When Zn₄MgBa (space group P6/mmm) is calculated with r2SCAN meta-GGA, the computed band gap is 0.00 eV. We ran HSE06 with independent particles on Be₂Ge₅N₈ (space group P2₁/m) (wavelength: 589) and found that its absorption coefficient at 589 nm on HSE06's bands is 0 per μm, its electronic permittivity by independent particles on HSE06's bands is 4.50 and its Abbe number on HSE06's bands is 37.0. We ran r2SCAN+rVV10 on PdSeS (space group P212121) (temperature: 300) and found that its lattice thermal conductivity along c at 300 K by the Boltzmann equation in r2SCAN is 2.00 W/(m K). When Al₅Mg₇La (space group Imm2) is calculated with r2SCAN meta-GGA, the formation energy is -0.13 eV per atom. When Bi₅Pt₄Mg₃Lu₃ (space group I4̄m2) is calculated with r2SCAN meta-GGA, the formation energy is -0.80 eV per atom. When TaLiSe₂ (space group R3m) is calculated with r2SCAN+rVV10, the shear modulus is 54 GPa and the Young's modulus is 131 GPa. When WAu₄O₅ (space group I4) is calculated with r2SCAN+U, the computed band gap is 0.86 eV. When CaB2O4 (space group P21) is calculated with r2SCAN meta-GGA, the shear modulus is 111 GPa and the Young's modulus is 274 GPa. When the (11-22) surface of Ti6Ru6AsP5 (space group P-62m) is calculated with r2SCAN+rVV10, the surface energy is 1.97 J/m². When TiMnBi₂O₆ (space group R3) is calculated with r2SCAN+U, the bulk modulus is 94 GPa. When BeHgTe₂ (space group I4̄2d) is calculated with Kwant, on bands from HSE06 with spin-orbit coupling, the peak forward tunnelling current is 0.5 log₁₀ of A/cm², the tunnelling resistance at zero bias is -2.2 log₁₀ of Ω cm² and the tunnelling current at a reverse bias of 0.3 V is 2.8 log₁₀ of A/cm². When GeSiTe₃ (space group R3̄) (temperature: 600, bands: hse06, carriers: electrons, doping: 19) is calculated with AMSET without the carriers' screening of phonons (r2SCAN's bands fitted to HSE06's, with spin-orbit coupling), the mobility of electrons at 600 K by AMSET is 60 cm²/(V s), the mobility of electrons at 600 K by AMSET along the second-best axis is 85 cm²/(V s), the share of polar phonons in the pure crystal's scattering of electrons at 600 K is 82 %, the rate at which polar phonons scatter electrons in the pure crystal at 600 K is 38.9 per ps, the mobility with 10¹⁹ electrons per cm³ at 600 K by AMSET is 40 cm²/(V s) and the conductivity with 10¹⁹ electrons per cm³ at 600 K by AMSET is 64 S/cm. We ran r2SCAN meta-GGA on Gd2HfO5 (space group Cmcm) and found that its density is 7.42 g/cm³, its energy above competing phases is 55 meV/atom and its cohesive energy is 7.30 eV/atom. We ran crystal optics for second-harmonic generation (r2SCAN's bands, shifted to HSE06's gap) on ordered Hg₀.₅Cd₀.₅I₂ (space group I4̄) (wavelength: 1550) and found that its birefringence at 1550 nm is 0.049 and its shortest phase-matched harmonic is 796 nm. We ran r2SCAN meta-GGA on Ti₄Hg₃SrO₁₂ (space group Im3̄) and found that its formation energy is -2.45 eV per atom. When AuYS₂ (space group R3̄m) (carriers: holes) is calculated with PBEsol, with HSE06's band energies, the hole mobility from full matrix elements, along the best axis is 88 cm²/(V s), the hole mobility in the basal plane, where the crystal is tetragonal, trigonal or hexagonal is 51 cm²/(V s), the hole mobility along c, where the crystal is tetragonal, trigonal or hexagonal is 88 cm²/(V s), the weighted hole mobility, the mobility times the density-of-states mass to the power 3/2 is 23 cm²/(V s), the momentum relaxation time of holes is 19 fs and the size of the Seebeck coefficient with 10¹⁸ holes per cm³, by that model is 370 μV/K. When GaCuBa₄N₄ (space group Cmmm) is calculated with optB86b-vdW, the density is 5.63 g/cm³, the energy above competing phases is 64 meV/atom and the states at Fermi level is 0.33 per eV per atom. When the NiBa₂TeO₆(111) surface (space group Fm3̄m) is calculated with r2SCAN+U, the surface energy is 1.00 J/m². We ran r2SCAN+U+rVV10 on PbCu2O3 (space group Pmmn) (remark: without LO-TO splitting) and found that its highest zone-center phonon is 614 cm⁻¹. When CuAgO₃ (space group Cc) is calculated with r2SCAN meta-GGA, the formation energy is -0.29 eV per atom. We ran r2SCAN meta-GGA on Zr₃B₄S (space group P6₃/mmc) and found that its bulk modulus is 211 GPa. We ran r2SCAN+rVV10 on Sn₄InSb₅ (space group R3m) and found that its mean ε2 of the transitions between bands from 800 to 2500 nm is 105.7, its mean absorption of a small sphere in water from 700 to 1350 nm is 1.4 μm² per μm³ and its mean absorption of a small sphere in water from 400 to 700 nm is 6.0 μm² per μm³. We ran r2SCAN's bands fitted to HSE06's (with spin-orbit coupling) on SnCu₃P₇ (space group P2₁/m) (temperature: 600, bands: hse06, carriers: electrons, doping: 19) and found that its band gap of the bands used, in HSE06 with spin-orbit coupling is 1.14 eV. We ran r2SCAN+rVV10 on NaAsSe₂ (space group Cc) and found that its formation energy is -0.64 eV per atom. When Ag₂GeTe₃ (space group Cc) is calculated with r2SCAN+rVV10, the volume is 30.5 Å³ per atom. We ran r2SCAN meta-GGA on BiSc6Se5 (space group C2/m) and found that its phonon-limited resistivity at 300 K is 76.2 μΩ cm. When Ti₃MgLa₂Ba₂O₁₂ (space group R3̄) is calculated with r2SCAN meta-GGA, the density is 6.08 g/cm³, the energy above competing phases is 8 meV/atom and the cohesive energy is 6.56 eV/atom. We ran Boltzmann equation in the hybrid HSE06 on spinel magnesium gallium oxide (temperature: 300) and found that its mean lattice thermal conductivity at 300 K by the Boltzmann equation in HSE06 is 22.27 W/(m K), its lattice thermal conductivity in HSE06 at 300 K in the worst direction is 22.3 W/(m K), its ratio of the best direction's lattice thermal conductivity to the worst's at 300 K by the Boltzmann equation in HSE06 is 1.00, its mean width of the phonons, as a share of their frequency, at 300 K by the Boltzmann equation in HSE06 is 1.48 % and its share of the lattice thermal conductivity that is tunnelling between modes at 300 K by the Boltzmann equation in HSE06 is 3.69 %. Experimentally, MgGa2O4 (Fd-3m) has a thermal conductivity of 16.26 W/(m K) (spinel, single crystal, 298 K). We ran r2SCAN meta-GGA on Sc8C3P4 (space group R-3m) and found that its bulk modulus is 110 GPa. When AuY (space group Cmcm) is calculated with r2SCAN meta-GGA, the volume is 23.8 Å³ per atom. Experiment gives AuY (Pm-3m) a volume of 22.54 Å³/atom (diffraction). When the AgK₂(111) surface (space group I4/mcm) is calculated with r2SCAN meta-GGA, the surface energy is 0.10 J/m². When the TaHfP₂(112̄8) surface (space group P6₃/mmc) is calculated with r2SCAN meta-GGA, the work function is 4.17 eV.